Computed values

Sm$_{4}$SbSe$_{3}$ (I4/mmm) (-2% biaxial strain in the (001) plane) was studied in DFT (PBEsol), where its total magnetic moment per atom equals 2.87 Bohr magnetons per atom. CaCu$_{3}$SiGe$_{3}$O$_{12}$ (R$\bar{3}$) was studied in MS1, where its total magnetic moment per atom equals 0.15 Bohr magnetons per atom. Within AM05, HfTaCr2C4 (R-3m) is found to have a total magnetic moment per atom of 0.32 Bohr magnetons per atom. ScCoF$_{6}$ (R$\bar{3}$) was studied in DFT (LDA), where its total magnetic moment per atom equals 0.50 Bohr magnetons per atom. Within DFT (LDA), Rb3CrH6 (Fm-3m) is found to have a total magnetic moment per atom of 0.30 Bohr magnetons per atom. Ti$_{2}$Cr$_{6}$C$_{4}$AsP$_{3}$ (Cm) was studied in DFT (r2SCAN) (remark: doubtful), where its total magnetic moment per atom equals 0.47 Bohr magnetons per atom. Within MS-B86bl, Hf$_{3}$FeRh$_{2}$ (P4/mmm) (+2.4% biaxial strain in the (001) plane, other dimensions held) (remark: doubtful) is found to have a total magnetic moment per atom of 0.17 Bohr magnetons per atom. Fe$_{3}$Sn$_{2}$ (R$\bar{3}$m) was studied in DFT (PBEsol), where its total magnetic moment per atom equals 1.20 Bohr magnetons per atom. Measurements on it find a net moment of 1.26 μB/atom (roughly, at 5 K, by magnetometry, on a single crystal).